Computed values

- rhombohedral MgAl₂As₂ (No. 166): r²SCAN+rVV10 net magnetization 0.00 μB per atom
- ZrIn3 (I4/mmm): DFT (r2SCAN) ΔE_f -0.34 eV per atom
- tetragonal Bi₂(CO₃)₂(SO₄) (No. 113): DFT (r2SCAN) ΔE_f -1.42 eV per atom
- orthorhombic NbPSe (No. 71): r²SCAN+rVV10 ρ 6.44 g/cm3, E_hull (compound itself excluded from the hull) 40 meV atom⁻¹, energy of cohesion 5.20 eV per atom, N(E_F) 0.36 per eV per atom
- L21 Ru₂NbGa: DFT (r2SCAN) ρ 10.38 g/cm3, energy of cohesion 6.05 eV per atom, N(E_F) 0.04 per eV per atom
- orthorhombic YThS₄Br (No. 25): hybrid DFT (HSE06) theoretical energy band gap 3.03 eV
- monoclinic Li₁₄Cd₄O₉ (No. 12): a calculation of effective masses (r²SCAN on HSE06's structure, without spin-orbit coupling) (remark: or more) m_h* along the heaviest direction 50 m0
- fluorite-type lanthanum dihydride (No. 225): r²SCAN+rVV10 net magnetization 0.00 μB per atom
- BaAg2 (Imma): DFT (PBEsol) logarithmic average phonon frequency ω_log 8.2 meV, electron–phonon coupling constant times mean square phonon energy 17 meV²
- ScCl3 (R-3): r²SCAN, of the electrons alone, at long wavelengths double refraction 0.141, refractive index n 1.809
- triclinic Bi₂O₂(C₄O₄) (No. 2): r²SCAN+rVV10 ΔE_f -0.84 eV per atom
- Cs2AgGeBr4Cl2 (P-3m1): r²SCAN+rVV10 ρ 4.49 g/cm3, E_hull (compound itself excluded from the hull) 27 meV atom⁻¹, energy of cohesion 3.03 eV per atom, N(E_F) 0.13 per eV per atom
- tetragonal Rh₂CoGa (No. 123): DFT (r2SCAN) ΔE_f -0.34 eV per atom
- cubic LiPaF₆ (No. 225): DFT (r2SCAN) theoretical energy band gap 4.95 eV
- cubic HgAl₂Se₄ (No. 227): hybrid DFT (HSE06) ΔE_f -0.79 eV per atom
- orthorhombic CsPbCl3 (Pnma): r²SCAN+rVV10 ΔE_f -1.83 eV per atom
- monoclinic barium tellurite (BaTeO₃) (No. 11): hybrid DFT (HSE06) theoretical smallest valence-to-conduction band separation at the same k-point 3.89 eV; vs experimental value: smallest direct gap 3.8 eV (powder, diffuse reflectance)
- orthorhombic LS2 (Li₂Si₂O₅) (No. 37): r²SCAN, of the electrons alone, at long wavelengths double refraction 0.012, refractive index n 1.556; vs experimental value: refractive index 1.56 (low-temperature form, at 589 nm, greatest principal value)
- triclinic PdV₂O₆ (No. 2): DFT (r2SCAN) volume per atom 11.5 Å³/atom
- rhombohedral sodium trichlorostannate (NaSnCl₃) (No. 161): DFT (r2SCAN) net magnetization 0.00 μB per atom
- tetragonal Hf₂NiRh₄Pt (No. 123): DFT (r2SCAN) ΔE_f -0.82 eV per atom
- tetragonal chromium monoselenide (CrSe) (No. 129): hybrid DFT (HSE06) theoretical energy band gap 0.77 eV
- orthorhombic lanthanum gallium oxide: DFT (r2SCAN) electron effective mass 0.48 m0
- tetragonal BaPd₂SbAs (No. 107): r²SCAN+rVV10 ΔE_f -0.84 eV per atom